First-principles data

- MoW2Nb2 [No. 42], (110) face, 7.8-Å-thick slab: HISS density of states within about 0.2 eV of the Fermi energy 0.619 states/eV per atom
- Sn4CoFe [No. 97], neutral Va_Sn, 24-atom supercell, elemental reference states: HSE (remark: doubtful: it includes the strain energy of another functional's geometry) formation enthalpy 0.52 eV
- BiSb3S3Te3, Mg substituting for Bi in a sheet, 1 in 4: DFT-LDA (remark: doubtful) cell spin magnetic moment 0.000 Bohr magnetons, largest local magnetic moment (spin contribution) 0.000 Bohr magnetons
- TaSi2 [P3112], W substituting for Si, 1 in 18: OFR2 density of states within about 0.4 eV of the Fermi energy 0.336 states/eV per atom
- RhTeBr, S substituting for Br in a sheet, 1 in 12: r²SCAN (remark: doubtful) ionization energy 5.56 eV
- TaCs2ClBr5 [No. 107], S_Cl, 1/4 substitution: HSE density of states within about 0.4 eV of the Fermi energy 0.377 states/eV per atom
- Ga4Zn7Ag [No. 164], neutral Va_Ga (site 2 of 2), 48-site supercell: r²SCAN avg. 1NN radial relaxation around the defect (+ outward, − inward) -0.046 Å, greatest distance moved by any host atom 0.101 Å
- GaP: HISS calculated largest eigenvalue gap in the neighborhood of the Fermi level 2.568 eV, calculated energy gap between occupied and unoccupied states 2.568 eV; vs observed: band gap 2.24 eV (300 K)
- Ga3InSe4, Si_Ga (site 1 of 3) in a sheet, doped with 16.7% silicon: SCAN+rVV10 (remark: doubtful) electron work function 3.96 eV
- Ba2BiNbO6 [C2/m], (010) surface, 6.0 Å film: HSE calculated E_gap 4.31 eV; vs observed: Ba2BiNbO6 (double perovskite, R-3): band gap 2.8 eV (film, 300 K, UV-vis-NIR absorption)
- K2HTiF7 [No. 11], Bi_Ti, 1/4 substitution: BEEF-vdW cell spin magnetic moment 1.001 Bohr magnetons, largest local magnetic moment (spin contribution) 0.245 Bohr magnetons
- Mg4RhNi [P4/mmm], neutral Ni vacancy, 24-atom cell, from the pure elements: MACE-MPA-0 (machine-learned potential) formation enthalpy 0.74 eV
- zinc-blende BePo: r²SCAN formation energy per atom -0.13 eV/atom
- Hf5Te8 [No. 12], I_Te (site 1 of 3), 1/16 substitution: HSE12s density of states within about 0.4 eV of the Fermi energy 0.389 states/eV per atom
- CuMg5O6 [No. 12]: GGA-PBEsol largest local magnetic moment (spin contribution) 0.604 Bohr magnetons
- Ga8S8TeSe3 [Pmm2]: GGA-PBEsol formation energy per atom -0.62 eV/atom
- BaIrGa6 [P4/mmm], K substituting for Ba, 1 in 4: r²SCAN lattice parameter a 4.388 Å, c-axis lattice parameter 8.286 Å, ⟨d⟩ from the doped site to its 16 NNs 3.448 Å, relative variation of the volume per atom -0.415 %
- Al2CoTi [No. 166], (11-20) face, 8.3-Å-thick slab: PET-OMat-S (machine-learned potential) surface energy γ 1.51 J/m2
- Pt3In7 [Im-3m], Bi substituting for In (4-fold site), 1 in 28: GGA-PBEsol density of states within about 0.4 eV of the Fermi energy 0.245 states/eV per atom
- Al6NiIrRu4 [No. 99], neutral Ru_Al (site 2 of 6), 48-atom supercell, elemental reference states: GGA-PBEsol formation enthalpy 2.74 eV
- HgAcO6I [No. 149], neutral H_i, 27-site supercell: HSE calculated largest eigenvalue gap in the neighborhood of the Fermi level 1.653 eV, calculated energy gap between occupied and unoccupied states 1.221 eV, cell spin magnetic moment 1 Bohr magnetons, largest local magnetic moment (spin contribution) 0.193 Bohr magnetons
- Mn5ZnGa2 [I4/mmm], (100) surface, 5.6 Å film: GGA-PBEsol (remark: doubtful: the cells may be in different spin or electronic states, so their differences needn't come from the stated change) total magnetic moment per atom 1.11 μ_B/atom
- In4Cu2Sr3 [No. 12], (110) face, 4.3-Å-thick slab: r²SCAN surface energy γ 0.70 J/m2
- Nb4TaGe3 [No. 15], neutral Nb_Ta, 32-atom supercell, elemental reference states: MS1 (remark: doubtful: it includes the strain energy of another functional's geometry) formation enthalpy -0.18 eV
- Cu4Co3 [No. 107]: MEAM (force field) average volume per atom 11.6 Å3/atom
- BiMnCsCl6 [No. 149], (11-20) face, 10.2-Å-thick slab: PBEsol+DMFT largest lasting magnetic moment of any d shell in the paramagnetic regime 4.872 Bohr magnetons, highest instantaneous on-site magnetic moment of the d electrons 4.884 Bohr magnetons
- alpha-Co [No. 194]: HSE density of states within about 0.4 eV of the Fermi energy 0.543 states/eV per atom, spin polarisation in the vicinity of the Fermi level -64.26 %, largest local magnetic moment (spin contribution) 2.000 Bohr magnetons; vs observed: ordered moment 1.72 μB (for Co, 0 K, neutron diffraction)
- Co2N [No. 58], (100) face, 8.4-Å-thick slab: GGA-PBEsol electron work function 4.56 eV
- Ga2Co4Ca3 [No. 12], (001) face, 7.7-Å-thick slab: GGA-PBEsol electron work function 3.05 eV
- Rh3Zr3Hf2 [No. 71]: GGA-PBEsol average volume per atom 18.1 Å3/atom
- NiLaGeN [No. 129], (100) face, 7.6-Å-thick slab: GGA-PBEsol electron work function 2.95 eV
- Zn2Y3Si4 [No. 12], (001) face, 15.7-Å-thick slab: optB88-vdW (remark: doubtful: it includes the strain energy of another functional's geometry) surface energy γ 1.23 J/m2